| Crystal | Symmetry | System | Theory | Computed band gap [eV] | lab value |
|---|---|---|---|---|---|
| wurtzite GaP | - | (0001) biaxial strain, ε = -0.75% | GW (G₀W₀@PBEsol) | 2.03 | GaP (P63mc): band gap = 2.19 eV (nanostructure, film, 10 K, photoluminescence excitation) |
| Mg3ZnO4 | Pm-3m | - | HSE06@PBE | 3.99 | - |
| high cristobalite (SiO2) | - | - | PBE+D3(BJ) | 6.50 | SiO2 (phase not stated): band gap = 8.6 eV (bulk) |
| CaZn2P2 | P-3m1 | +1.5% biaxial strain in the (10-10) plane | PBE0 | 2.04 | - |